Formula; Symmetry; Case; Method; Remark; Volume per atom [Å3/atom]; experiment
1T'-MoTe₂; -; at 2 GPa; r2SCAN+D3(BJ); -; 24; MoTe2 (P63/mmc) at ambient pressure: volume = 24.96 Å³/atom (diffraction)
ordered In₀.₆Al₀.₄P₀.₂Sb₀.₈; C2, #5; -1.5% biaxial strain in the (001) plane; PBEsol; -; 29; -
ordered Hf₀.₆Ti₀.₄Se₁.₈Te₀.₂; P3m1, #156; -; rev-vdW-DF2; -; 24; -
LiH₃NBr; P2₁, #4; -; r2SCAN+D3(BJ); -; 13; -
ErAgSn; P6̄2m, #189; -; SevenNet-l3i5 (machine-learned potential); -; 24; -
MgLi2SiS4; I-42m; -; r2SCAN; -; 20; -
Mn₂AgAl₃; P4/mmm, #123; -; PBEsol; -; 14; -
Hf₂Zr₄CoSn₂; Amm2, #38; -; MACE-MPA-0 (machine-learned potential); -; 21; -
USb₂; P4/nmm, #129; -; PET-OMat-S (machine-learned potential); -; 27; volume = 26.59 Å³/atom (diffraction)
MgNi₂; Pnma, #62; -; EAM (force field); -; 15; MgNi2 (P63/mmc): volume = 13.29 Å³/atom (diffraction)
ordered Hf₀.₂₅Zr₀.₇₅Sb₀.₅P₀.₅; P3m1, #156; -0.5% biaxial strain in the (10-10) plane; PET-OMAD-S (machine-learned potential); -; 20; -
LiLa2FeO6; R-3; -0.75% uniaxial strain along [0001]; PBEsol; not the ground state; 11; -
BiSbO₂Se; Cmmm, #65; -; PBEsol; -; 17; -
ordered Cd₀.₇₅Hg₀.₂₅Te; Fmm2, #42; +1.5% uniaxial strain along [110]; PET-OMat-S (machine-learned potential); -; 37; -
triclinic WO₃; P1̄, #2; -; PET-MAD-S 1.6 (machine-learned potential); -; 14; volume = 13.19 Å³/atom (diffraction)
Cu3AsS4; P-43m; -; PBEsol; -; 18; Cu3AsS4 (Pmn21): volume = 18.27 Å³/atom (diffraction)